Simulation summary

Ti2RuCu (#123) by r2SCAN => elastic-constant Debye temperature TD 418.1 K
Ge2STe (#160) by rev-vdW-DF2 => elastic-constant Debye temperature TD 246.7 K
Ti2RuMo (#123) by PBEsol => elastic-constant Debye temperature TD 429.2 K
rock-salt LaS by PBEsol => elastic-constant Debye temperature TD 314.6 K; vs observed: Debye temperature = 276 K (NaCl type, calorimetric, from specific heat at helium temperatures)
ZrTiC (#160) by PBEsol => elastic-constant Debye temperature TD 505.8 K
TiNbSi (#156) by r2SCAN => elastic-constant Debye temperature TD 328.5 K
YTaO4 (#141) by PBEsol => elastic-constant Debye temperature TD 355.0 K
w-BN (#186) by PBEsol => elastic-constant Debye temperature TD 1906 K; vs observed: Debye temperature = 1460 K (w-BN (wurtzite))
hexagonal CdTe by PBEsol => elastic-constant Debye temperature TD 158.8 K; vs observed: CdTe (F-43m): Debye temperature = 162 K
marcasite-type FeSe2 by PBEsol => elastic-constant Debye temperature TD 486.2 K; vs observed: Debye temperature = 366 K (calorimetric)
alpha-NiS (P63/mmc) by PBEsol => elastic-constant Debye temperature TD 283.7 K; vs observed: Debye temperature = 373 K (calorimetric, low-temperature heat capacity)
CuAl (#187) by PBEsol => elastic-constant Debye temperature TD 429.1 K
ScInN2 (R-3m) by PBEsol => elastic-constant Debye temperature TD 593.7 K
AlP (#119) by PBEsol => elastic-constant Debye temperature TD 535.9 K, elastic stiffness constant C11 127.8 GPa, elastic stiffness constant C12 66.23 GPa, elastic stiffness constant C44 59.72 GPa; vs observed: AlP (F-43m): Debye temperature = 687 K (300 K)
AgCuSn2 (P-3m1) by revPBE => elastic-constant Debye temperature TD 199.4 K
WGeTi (#107) by r2SCAN => elastic-constant Debye temperature TD 412.4 K
Ta2WCu (#123) by r2SCAN => elastic-constant Debye temperature TD 267.8 K
B2 CoGa (Pm-3m), on the lattice of CoAl by r2SCAN => elastic-constant Debye temperature TD 385.1 K
AlBN2 (#115) by PET-OMAD-S (machine-learned potential) => elastic-constant Debye temperature TD 1150 K
Ba2PI (#166) by LDA => elastic-constant Debye temperature TD 186.4 K
ScGa2AlN4 (#111) by PBEsol => elastic-constant Debye temperature TD 582.0 K
Ca2PBr (#166) by PBEsol => elastic-constant Debye temperature TD 310.8 K
ZnSiN2 (#160) by PBE+D3(BJ) => elastic-constant Debye temperature TD 660.1 K
Li8SeO3 (Pm-3m) by PBEsol => elastic-constant Debye temperature TD 578.8 K